Calculated properties

We ran DFT-HSE06 on a neutral Br vacancy (V_{Br}) in a sheet of Cu₂SnBr₆ (calculated in a cell of 36 atoms) and found that its ionization potential is 6.37 eV.
We ran r2SCAN+D3(BJ) on a sheet of ScBr3 (R-3) (2 layers) and found that its electron affinity is 4.16 eV.
We ran r2SCAN+D3(BJ) on TiSnS₃Se (#8) and found that its formation energy is -0.96 eV per atom.
When a neutral O interstitial in V6RhCu (Pm-3) (32-atom cell, from the pure elements) is calculated with DFT-HSE06 (remark: doubtful: it includes the strain energy of another functional's geometry), the formation energy is -1.62 eV.
When YSbO₃ (#160) is calculated with DFT-r2SCAN, the volume is 17.7 Å³ per atom.
When AuHgS (C2/m) is calculated with SCAN+rVV10 (remark: doubtful: it includes the strain energy of another functional's geometry), the formation energy is -0.19 eV per atom.
When NiMoAlB₂ (#12) is calculated with vdW-DF (remark: doubtful: it includes the strain energy of another functional's geometry), the energy of mixing from Ni2AlB2 and Mo2AlB2 in the Cmmm structure is 104.6 meV/atom.
When Hf substituting for Eu (Hf_{Eu}) in EuFe₂Si₂ (#139) (sublattice concentration 1/5) is calculated with DFT-r2SCAN (remark: doubtful: it relaxed to a cell whose proportions differ from the given one's by over 8%), the density of states within about 0.4 eV of the Fermi level is 1.248 states/eV per atom, the spin polarisation near the Fermi level is 61.16 %, the net spin moment of the cell is 51.09 μB and the largest spin moment on one atom is 6.637 μB.
When tetragonal SnTiO₃ is calculated with TASK, the onset of strong absorption (10 per μm) is 3.241 eV, the reflectance at 589 nm is 16.90 %, the refractive index at 589 nm is 2.396, the extinction coefficient at 589 nm is 0.000, the refractive index at 193 nm is 2.744 and the extinction coefficient at 193 nm is 1.106.
We ran DFT-PBEsol on Al substituting for Co (Al_{Co}) in HfCo₄Ag (#216) (sublattice concentration 1/16) and found that its substitution energy is -0.85 eV.
We ran DFT-PBEsol on Al substituting for Ni (Al_{Ni}) in MnNiN₂ (#122) (sublattice concentration 1/8) and found that its density of states within about 0.4 eV of the Fermi level is 0.668 states/eV per atom.
When Si substituting for Al (Si_{Al}) (site 2 of 5) in La₂AuAl₇ (#99) (sublattice concentration 1/28) is calculated with HSEsol, the density of states within about 0.4 eV of the Fermi level is 0.332 states/eV per atom.
We ran DFT-HSE06 on SnGe₂(100) surface (#119) (H-capped slab of thickness 8.4 Å) and found that its ionization potential is 4.67 eV.
When β-LiSn(001) surface (film thickness 10.7 Å) is calculated with DFT-HSE06 (remark: doubtful), the density of states within about 0.2 eV of the Fermi level is 0.363 states/eV per atom.
We ran HISS+SOC on In₂PBi(110) surface (#122) (film thickness 8.9 Å) and found that its theoretical band gap is 1.15 eV.
When GaS (#12) is calculated with HSE06+D3(BJ), the theoretical band gap is 2.75 eV. Experimentally, GaS (beta polytype, hexagonal, P63/mmc) has a band gap of 2.53 eV (300 K, photomodulated reflectance).